Formula, Space group, System, observed, Theory, Remark, Result
ordered GaP0.5Sb0.5, "R3m, no. 160", -, -, MS-PBEl, -, computed band gap 0.0 eV
ordered In0.125Al0.875N, "P3m1, no. 156", -, -, HSE06, -, computed E_g^dir 2.614 eV
BSe, "R-3m, no. 166", +0.8% biaxial strain in the (0001) plane, -, LDA, -, volume per atom 16 Å^3/atom
LiZnNO4, "I-4, no. 82", -, -, PBEsol, doubtful, reciprocal of the direction-averaged inverse hole effective mass 3.345 m_0
ordered InP0.25As0.25Sb0.5, "I-4, no. 82", -, -, PET-MAD-S 1.6 (machine-learned potential), -, G_H 23.44 GPa; E_Hill 60.96 GPa; second-order elastic constant C11 70.86 GPa; second-order elastic constant C12 40.49 GPa; second-order elastic constant C13 41.17 GPa; second-order elastic constant C33 70.87 GPa
LiYI4, P2/m, -, -, PBE0-1/3, -, computed band gap 4.5 eV
rhombohedral GeTe, -, -, GeTe (Fm-3m): volume = 26.81 Å³/atom (diffraction), WC, -, volume per atom 26 Å^3/atom
NbSi2C3, "Imm2, no. 44", -, -, HSE06, -, "near-Fermi-level density of states (DOS, window half-width ≈ 0.2 eV) 0.286 states/eV per atom; G_H 92.60 GPa; E_Hill 243.1 GPa; ν_H 0.313; longitudinal sound velocity v_l (polycrystalline) 8.716 km s⁻¹; polycrystalline transverse sound velocity 4.549 km s⁻¹"
ordered CdCu2S1.5Se1.5, "P3m1, no. 156", -, -, r²SCAN, -, theoretical density 5.360 g/cm³; average nearest-neighbour interatomic distance 2.336 Å; unit-cell edge length a 3.823 Å; unit-cell parameter c 19.88 Å; average distance from the Cu site to its 4 nearest neighbors 2.323 Å
CsKO2Cl, Cm, -, -, SevenNet-0 (machine-learned potential), -, G_H 8.21 GPa; E_Hill 20.37 GPa; ν_H 0.240; longitudinal sound velocity v_l (polycrystalline) 2.959 km s⁻¹; polycrystalline transverse sound velocity 1.731 km s⁻¹; Debye temperature from elastic constants 186.0 K
Cd2SnPbGe2P2As2, "P1, no. 1", -1.6% biaxial strain in the (100) plane, -, r²SCAN, -, lowest zone-center optical phonon frequency (negative if imaginary) 35.12 cm^-1
delafossite PdCoO2, R-3m, -, -, CHGNet 0.3.0 (machine-learned potential), -, lowest zone-center optical phonon frequency (negative if imaginary) 87.50 cm^-1
Lu3GaInN5 (lutetium gallium indium nitride), "Imm2, no. 44", -, -, HSEsol+SOC, -, computed band gap 1.7 eV
TiTa2Mo6 intermetallic, "P-31m, no. 162", -, -, PBEsol, -, B_0 244 GPa
L21 TiPd2In, -, -, -, LDA, -, second-order elastic constant C44 74.97 GPa; ν_H 0.419
CoNi3Ag2 intermetallic, "P2/m, no. 10", -, -, r²SCAN, -, average distance from the Ag site to its 12 nearest neighbors 2.708 Å
Al4NP2As, "Pm, no. 6", -, -, r²SCAN, -, unit-cell edge length a 6.043 Å; b-axis length 3.691 Å; unit-cell parameter c 6.455 Å; theoretical density 2.986 g/cm³; average nearest-neighbour interatomic distance 2.154 Å; conventional unit-cell parameter β 90.34 degrees
Ca2IrZn6 intermetallic, "P-3m1, no. 164", -, -, HSE06, doubtful, "near-Fermi-level density of states (DOS, window half-width ≈ 0.2 eV) 0.281 states/eV per atom"
TaNbMo3, I4mm, -, -, LAK, -, computed band gap 0.0 eV
ordered Mg0.5Cd0.5PtIn, "P-4m2, no. 115", +2% biaxial strain in the (001) plane, -, HSEsol, -, computed band gap 0.0 eV
In4GaP4Bi, Imm2, -, -, PET-OMat-S (machine-learned potential), -, formation energy per atom -0.2 eV/atom
CaAg2In intermetallic, "I4/mmm, no. 139", -, -, HSE06, -, volume per atom 22 Å^3/atom
Y2ScCu3O6 (yttrium scandium copper oxide), "C2/m, no. 12", -, -, r²SCAN, -, volume per atom 14 Å^3/atom
Pd, "Fm-3m, no. 225", +0.75% biaxial strain in the (111) plane, unstrained Pd (Fm-3m): volume = 14.71 Å³/atom (diffraction), TPSS, -, volume per atom 15 Å^3/atom